{"formula": "monoclinic As3 W2", "sg": "C2/m, monoclinic", "case": "As_W^× (6-fold site), 30-atom cell, As-rich", "xc": "r2SCAN", "remark": "doubtful: it includes the strain energy of another functional's geometry", "ΔEf [eV]": 2.46}
{"formula": "rhombohedral Mn1 S1", "sg": "R-3m, rhombohedral", "observed": "Mn1 S1 (α, Fm-3m): ordered moment 5 μB (for Mn, low temperature, neutron diffraction)", "xc": "LDA", "max. atomic spin moment ms [μ_B]": 4.366}
{"formula": "rock-salt SnAs", "sg": "Fm-3m", "case": "neutral Sn-on-As antisite, 32-atom cell", "xc": "PBE+D3(BJ)", "mean density of states in a window of roughly ±0.4 eV centred on EF [states/eV per atom]": 0.378}
{"formula": "hexagonal Mo3 Na1 S3", "sg": "P6_3/m, hexagonal", "xc": "PBE", "atomic volume [Å3/atom]": 19.9}
{"formula": "CuPt-ordered GaAlAs2", "sg": "R3m", "case": "(11-20) surface, 8.1 Å film", "xc": "r2SCAN", "remark": "doubtful: it includes the strain energy of another functional's geometry", "surface energy per unit area [J m⁻²]": 0.78}
{"formula": "Na3AsSe3", "sg": "P213", "case": "Si substituting for As, 1 in 4", "xc": "PBE+D3", "total spin magnetic moment of the cell [μ_B]": 1, "max. atomic spin moment ms [μ_B]": 0.443}
{"formula": "hexagonal C2 Nb1 Ta1(11-20) slab", "sg": "P-6m2, hexagonal", "case": "7.4 Å film", "xc": "PBEsol+SOC", "mean density of states in a window of roughly ±0.2 eV centred on EF [states/eV per atom]": 0.532}
{"formula": "3C-SiC(110) slab", "case": "7.7 Å film, hydrogen-capped", "observed": "bulk SiC (β (cubic, diamond-type), F-43m): band gap 2.2 eV", "xc": "LDA", "calculated band-gap energy [eV]": 2.06}
{"formula": "HfZrCN", "sg": "P21/m", "case": "(010) surface, 9.7 Å film", "xc": "PBE", "remark": "doubtful: it includes the strain energy of another functional's geometry", "surface energy per unit area [J m⁻²]": 3.21}
{"formula": "monoclinic Cs1 Ga1 Se3", "sg": "P2_1/c, monoclinic", "observed": "band gap 2.17 eV (monoclinic, one-dimensional chains with diselenide units, powder, UV/vis diffuse reflectance)", "xc": "PBE", "calculated band-gap energy [eV]": 1.68}
{"formula": "orthorhombic Cd1 F8 Mg3", "sg": "Pmmm, orthorhombic", "case": "V_Mg^× (site 3 of 3), 36-atom cell", "xc": "PBE", "remark": "doubtful", "total spin magnetic moment of the cell [μ_B]": 2}
{"formula": "trigonal Ge6 Si1 Sn5", "sg": "P31m, trigonal", "xc": "GFN1-xTB (tight binding)", "GH [GPa]": 23.64, "Young's modulus E in the Hill approximation [GPa]": 63.52, "ω_max(Γ) of the simulation cell [cm-1]": 342.7, "enthalpy of mixing ΔH_mix from the P63mc end members SiGe and SnGe [meV/atom]": -24.07, "polycrystalline Poisson's ratio ν (Hill average)": 0.343, "Vickers hardness (empirical model) [GPa]": 3.570}
{"formula": "orthorhombic As1 Ga2 P1(100) slab", "sg": "Pmn2_1, orthorhombic", "case": "5.9 Å film", "xc": "revPBE+D3", "electron affinity χ [eV]": 4.70}
{"formula": "rock-salt ScS", "sg": "Fm-3m", "case": "(110) surface, 7.3 Å film", "xc": "PET-OMat-S (machine-learned potential)", "surface energy per unit area [J m⁻²]": 0.96}
{"formula": "Ge4 S1 Te3", "case": "freestanding sheet", "xc": "SCAN", "remark": "doubtful: it includes the strain energy of another functional's geometry", "E_mix (reference: GeS and GeTe sheets of the same type) [meV/atom]": 22.11}
{"formula": "MAX-phase Mo2GaC", "case": "Mo_Ga^×, 32-atom cell", "xc": "PBE", "mean density of states in a window of roughly ±0.4 eV centred on EF [states/eV per atom]": 0.642}